When Mn9O17Y4 [P1] is calculated with PBE+U, the lattice constant a is 6.186 Å, the lattice constant b is 6.230 Å and the lattice constant c is 11.33 Å. When MoRh9 [P-6m2] is calculated with PBEsol, the lattice constant a is 2.702 Å, the lattice constant c is 21.68 Å, the density is 12.38 g/cm³ and the mean distance to the nearest neighbour is 2.658 Å. When CrN4NbTa2 [P3m1] ((11-20) biaxial strain, ε = -0.75%) is calculated with PBE, the lattice constant a is 3.139 Å, the lattice constant c is 11.51 Å, the density is 9.439 g/cm³, the mean distance to the nearest neighbour is 1.948 Å, the shortest distance from Cr to its first shell of neighbours is 1.864 Å and the longest distance from Cr to its first shell of neighbours is 1.935 Å. When CuInO8W2 [P2] (-2% uniaxial deformation along [001]) is calculated with PBEsol, the lattice constant a is 4.819 Å, the lattice constant b is 5.836 Å, the lattice constant c is 4.886 Å, the density is 8.146 g/cm³, the mean distance to the nearest neighbour is 1.893 Å and the shortest distance from Cu to its first shell of neighbours is 2.045 Å. We ran PBE on Nb2VCo6Ni3 [P63mc] and found that its lattice constant a is 4.678 Å and its lattice constant c is 15.40 Å. Experimentally, unstrained BaB6 (Pm-3m) has a = 4.262 Å and a density of 4.25 g/cm³ (X-ray density). We ran PBEsol on barium hexaboride [Pm-3m] ((111) biaxial strain, ε = -1.5%) and found that its lattice constant a is 4.217 Å, its density is 4.479 g/cm³, its mean distance to the nearest neighbour is 1.916 Å, its shortest distance from B to its first shell of neighbours is 1.722 Å, its longest distance from B to its first shell of neighbours is 1.769 Å and its strain normal to the (111) plane is 0.870 %. In the lab, TiSe2 (P-3m1) shows a = 3.537, c = 6 Å (C6 (CdI2 type), 298 K) and a density of 5.26 g/cm³ (hexagonal). When 1T-titanium diselenide [P-3m1] is calculated with PBE+D3(BJ), the lattice constant a is 3.482 Å, the lattice constant c is 5.857 Å, the density is 5.559 g/cm³, the mean distance to the nearest neighbour is 2.541 Å, the shortest distance from Se to its first shell of neighbours is 2.541 Å and the longest distance from Se to its first shell of neighbours is 2.541 Å. In experiments on unstrained CdSnO3 (perovskite type, Pnma), the density is 7.615 g/cm³ (X-ray cell volume). When cadmium metastannate [C2/m] (+1.2% uniaxial deformation along [010]) is calculated with r²SCAN, the lattice constant a is 12.10 Å, the lattice constant b is 3.295 Å, the lattice constant c is 7.218 Å, the density is 6.738 g/cm³, the mean distance to the nearest neighbour is 2.054 Å and the shortest distance from Sn to its first shell of neighbours is 1.984 Å.